Computed values

Experimentally, Hg3Se2Br2 (C2/m) has a band gap of 2.22 eV (direct). Within RPBE, monoclinic Hg3Se2Br2 (No. 12) (remark: it relaxed far from the starting structure) is found to have a calculated smallest direct band-gap energy E_g,dir of 1.86 eV.
When HfC (Fm-3m) is measured, the bulk modulus is 242 GPa (room-temperature experiment of Brown et al. 1966). Within vdW-DF3-opt2, NaCl-type HfC is found to have a B_0 of 250 GPa.
Measurements on Sn2S3 (Pnma) find a volume of 23.28 Å³/atom (diffraction). ottemannite Sn2S3 was studied in BLYP (remark: it relaxed far from the starting structure), where its V/N equals 39.5 Å3/atom.
Within BLYP, cubic SiI4 (No. 205) (remark: it relaxed far from the starting structure) is found to have a calculated band gap of 2.75 eV.